PET-MAD-S 1.6 (machine-learned potential) gives Al3NAs2 (space group Imm2) a cell volume per atom of 17.8 A^3/atom.
r2SCAN meta-GGA gives Mg2Zr3O8 (space group C2/m) a frequency of the lowest Γ-point optical mode (negative values denote imaginary frequencies) of 95.76 cm^-1, a ⟨ε_∞⟩ of 3.766 and a static refractive index n(0) averaged over directions of 1.941.
DFT (PBEsol) predicts that PNS (space group No. 24) has a calculated energy gap of 2.38 eV.
rVV10 predicts that Ge5SnS5Te (space group No. 156) (-1.2% isotropic strain within the (0001) plane) (remark: without LO-TO splitting) has a maximum zone-center phonon frequency (no LO-TO splitting) of 289 cm^-1.
PBE0 gives lithium hydrosulfide (space group No. 40) a cell volume per atom of 15.7 A^3/atom. In the lab, LiSH (Ama2) shows a volume of 15.90 Å³/atom (diffraction).
PET-MAD-S 1.6 (machine-learned potential) predicts that InB3AsSb3 (space group P3m1) has a frequency of the lowest Γ-point optical mode (negative values denote imaginary frequencies) of 18.78 cm^-1.
PET-OMat-S (machine-learned potential) gives La2MnSn (space group No. 160) (remark: not the ground state) a frequency of the lowest Γ-point optical mode (negative values denote imaginary frequencies) of 89.58 cm^-1.
DFT (PBEsol) predicts that calcium chloride (space group No. 225) has a calculated E_g^dir of 4.713 eV. As measured, CaCl2 (Pnnm) has a band gap of 10.5 eV (single crystal, XPS and quantum yield).
DD-r2SCANH predicts that ZnAsS3 (space group No. 12) has a calculated E_g^dir of 3.147 eV.
r2SCAN meta-GGA gives LiYCu4 (space group No. 216) a density of states within about 0.2 eV of the Fermi energy of 0.621 states/eV per atom.
r2SCAN meta-GGA predicts that Sr2AlIn3 (space group Cm) has a total EPC strength λ of 0.263 and an electronic mean free path at room temperature of 11.57 nm.
HSEsol gives ordered In0.5GaAl0.5O3 (space group No. 148) a calculated energy gap of 4.31 eV.
DFT-LDA gives K2Al2Po3Te (space group No. 42) a direction-averaged hole mass m_h (harmonic mean) of 0.470 m_e, a polycrystalline shear modulus in the Voigt-Reuss-Hill approximation of 14.90 GPa, an isotropic Young's modulus in the Voigt–Reuss–Hill (VRH) scheme of 37.00 GPa, a highest Γ-point phonon frequency of the simulation cell of 314.7 cm^-1, a Hill-averaged Poisson ratio of 0.241 and a polycrystalline longitudinal sound velocity of 2.744 km s⁻¹.
r2SCAN meta-GGA predicts that lanthanum niobate (space group No. 141) has an E_form of -3.41 eV/atom.
HSE06 hybrid DFT predicts that VRh2Pt (space group No. 40) has a calculated energy gap of 0.00 eV.
r2SCAN+D3(BJ)-ATM predicts that Ba4SSe3 (space group Pmmm) has an ε_s of 12.5.
DFT-LDA gives MgPb2Sn3Te6 (space group C2/m) (remark: doubtful: it includes the strain energy of another functional's geometry) an E_form of -0.34 eV/atom.
PET-MAD-S 1.6 (machine-learned potential) gives ZnAl2SnN4 (space group No. 121) an elastic constant C44 of 146.6 GPa, a Hill-averaged Poisson ratio of 0.262, a polycrystalline longitudinal sound velocity of 7.755 km s⁻¹, a v_t (polycrystal) of 4.403 km s⁻¹ and a Debye characteristic temperature from elastic data of 639.4 K.
r2SCAN+rVV10 gives MoV2S4Se2 (space group No. 164) (remark: doubtful) an incompressibility of 43 GPa.
r2SCAN+D3(BJ) predicts that ZrS2 (space group R-3m) (at 2 GPa) has a (V − V_0)/V_0 of -5.101 %.
SevenNet-l3i5 (machine-learned potential) predicts that MgNiP (space group P63/mmc) has a frequency of the lowest Γ-point optical mode (negative values denote imaginary frequencies) of 67.39 cm^-1.
r2SCAN meta-GGA gives Sc2TiTe4 (space group Cmmm) an E_form of -1.22 eV/atom.
DFT-LDA predicts that Ta3MoGe2C2 (space group No. 156) has a density of states within about 0.2 eV of the Fermi energy of 0.381 states/eV per atom.
r2SCAN meta-GGA gives LiPbTeF (space group P4/nmm) (at 6 GPa) a cell volume per atom of 19.8 A^3/atom.